Calculated properties

GGA-PBE gives Pd4Ni2Ge3 (Amm2) a computed band gap Eg of 0.00 eV.

vdW-DF-C09 gives cubic Ag₂InScF₆ (Fm-3m) a hole conductivity effective mass (directional harmonic mean) of 0.836 m0.

r²SCAN gives orthorhombic RbNiGeO₄ (Pna2₁) a largest local spin magnetic moment μ_spin of 1.970 μ_B.

SevenNet-0+D3(BJ) (machine-learned potential) gives In2Ga6Se5S3 (P3m1) a formation enthalpy of -0.59 eV/atom.

PET-MAD-S 1.6+D3(BJ) (machine-learned potential) gives W2MoS6 (P3m1) (+3% biaxial strain in the (0001) plane) a volume of 18.8 Å³ per atom.

MACE-MPA-0 (machine-learned potential) predicts that monoclinic ordered Mg₀.₂₅Hg₀.₇₅S (Pm) has a volume of 26.1 Å³ per atom.

r²SCAN+rVV10 predicts that SrCaZr2O6 (Cmmm) has a formation enthalpy of -3.60 eV/atom.

PBE+D3(BJ) predicts that orthorhombic VW₂NbS₈ (Pmm2) has a volume of 17.5 Å³ per atom.

GGA-PBEsol gives hexagonal RbNaBeF₄ (P6₃) (remark: doubtful) a hole conductivity effective mass (directional harmonic mean) of 6.628 m0.

PW91 predicts that Fe2Co2Pd3Ni (P2/m) has a net spin moment of 1.44 μB per atom.

PET-OMat-S (machine-learned potential) predicts that cubic MnGa₄ (Im-3m) (+2.4% biaxial strain in the (001) plane, other dimensions held) has a strain energy Es of 12.10 meV per atom and a ⟨σ∥⟩ (tension positive) of 4.171 GPa.

GGA-PBEsol gives RhPt2Al (P3m1) (at 10 GPa) a DOS near EF (about ±0.2 eV) of 0.788 states/eV per atom and an average vF of 4.401 10⁵ m/s.

GGA-PBEsol predicts that orthorhombic In₂GaSb₂As (Imm2) has a bulk modulus B of 49 GPa.

GGA-PBE predicts that stannite Cu₂MnSnS₄ has a net spin moment of 0.61 μB per atom. When Cu2MnSnS4 (I-42m) is measured, the saturation moment per atom is 0.5875 μB (in a saturating field, 1.4 K, vibrating-sample magnetometry).

PET-OMat-S (machine-learned potential) predicts that rhombohedral Sc₂InGa₂N₅ (R-3m) (remark: without LO-TO splitting) has a maximum zone-center phonon frequency (no LO-TO splitting) of 632 cm-1.

GGA-PBE predicts that pyrite-type MgTe₂ (Pa-3) has a computed smallest direct gap of 1.129 eV.

r²SCAN+rVV10 gives tetragonal MgLa₂O₄ (I4/mmm) a computed band gap Eg of 2.86 eV.

PET-OMAD-S+D3(BJ) (machine-learned potential) predicts that rutile HfO₂ (+1.2% uniaxial strain along [100]) has a strain energy Es of 0.454 meV per atom and a σ (uniaxial, tension positive) of 1.326 GPa.

GW (G0W0@PBEsol) gives FeSeS (Pmn21) (+2.4% biaxial strain in the (100) plane, other dimensions held) a computed smallest direct gap of 0.888 eV.

PET-MAD-S 1.6 (machine-learned potential) gives rhombohedral Hf₈C₅ (R-3m) a Voigt–Reuss–Hill shear modulus of 118.9 GPa, an isotropic Young's modulus in the Voigt–Reuss–Hill (VRH) scheme of 277.8 GPa, a single-crystal elastic constant C11 of 322.3 GPa, a single-crystal elastic constant C12 of 57.01 GPa, a single-crystal elastic constant C13 of 50.15 GPa and a single-crystal elastic constant C33 of 296.1 GPa.

vdW-DF-cx gives LaYAl2O6 (R32) a CBM effective mass of 1.29 m0.

revTPSS predicts that trigonal HfZr₂N₃ (P-3m1) has a computed band gap Eg of 0.00 eV.

PET-OMat-S (machine-learned potential) gives Sc3AlGe (Pm-3m) a formation enthalpy of -0.14 eV/atom.

GGA-PBEsol gives monoclinic ScGaAl₂N₄ (Pm) a lowest Γ-point phonon frequency excluding acoustic modes (imaginary reported as negative) of 147.8 cm-1, a one-third of the trace of the high-frequency dielectric tensor of 5.551 and a long-wavelength index of refraction (isotropic average) of 2.356.